Computed values

| crystal | space group | case | experimental value | method | remark | result |
|---|---|---|---|---|---|---|
| MoO$_9$W$_2$ | Cmmm | - | - | LDA | doubtful: it includes the strain energy of another functional's geometry | energy relative to the composition-weighted average of WO$_3$ and MoO$_3$ in their P6/mmm forms 1.049 meV per atom |
| Mo$_2$S$_3$Se$_3$W | Cm | - | - | PET-OMat-S+D3(BJ) (machine-learned potential) | - | cell volume per atom 18.7 Å³/atom |
| beta-InSe | P63/mmc | sheet, 2 layers | InSe (layered, R3m): electron affinity 4.45 eV (few layers) | r2SCAN+D3(BJ) | - | EA 4.42 eV |
| cristobalite-type AlO$_4$P(100) surface | I$\bar{4}$ | 5.1 Å thick film | - | PBE | - | ionization energy 8.39 eV |
| BrFNa$_2$(110) surface | P4/mmm | 8.4 Å thick film | - | HSE06@PBE | - | ionization energy 7.89 eV |
| dhcp Co(0001) surface | - | 13.9 Å thick film | - | PBEsol | - | net magnetic moment μ 1.68 Bohr magnetons per atom |
| ordered Hf$_{0.5}$Ti$_{0.5}$S$_2$ | C2/c | 2D sheet, number of layers: 1 | - | PBE+D3(BJ) | - | cleavage energy E$_{cl}$ 0.46 J/m² |
| GaK$_3$O$_3$ | C2/m | $\mathrm{Ba_{K}}$ (6-fold site), 1-in-12 replacement | - | PBEsol | - | theoretical maximum gap around the Fermi energy 2.542 eV; theoretical E$_{LUMO}$ − E$_{HOMO}$ 0.000 eV |
| ZrTiN2 | P-6m2 | (11-20) surface, 7.6 Å film | - | PBEsol | - | electron work function 3.65 eV |
| SiTi | - | (010) thin film, ~12 Å thick, outermost Ti replaced by Ta | - | PBE | - | electron work function 3.88 eV |
| Cd$_3$S$_3$SeZn | Ima2 | $\mathrm{V_{S}}$ (q = 0) (site 2 of 2), relative to the pure elements, supercell of 32 atoms | - | PBEsol | - | defect formation enthalpy ΔH$_f$ 2.77 eV |
| orthorhombic MgSiN2 | Pna21 | (100) surface, 13.2 Å film | - | PBEsol | - | E$_{surf}$ 2.02 J/m² |
| F$_2$V | P4$_2$/mnm | $\mathrm{H_{F}}$, 1-in-16 doping, with +0.5% equibiaxial strain parallel to (001) | - | PW91 | doubtful: it includes the strain energy of another functional's geometry | energy of substitution 4.22 eV |
| ordered Ge$_{0.5}$Si$_{0.5}$O$_2$ | P2$_1$/c | $\mathrm{Bi_{Ge}}$, 1-in-8 replacement | - | PBE | - | M$_{tot}$ per cell 0.997 μ_B; highest spin moment of any atom 0.136 μ_B |
| TaAl3 | - | (100) film, about 8 Å thick | - | LDA | - | electron work function 4.56 eV |
| ordered Si$_{0.5}$Ge$_{0.25}$Sn$_{0.25}$(010) surface | Cm | 7.7 Å thick film | - | revPBE | - | electron work function 4.26 eV |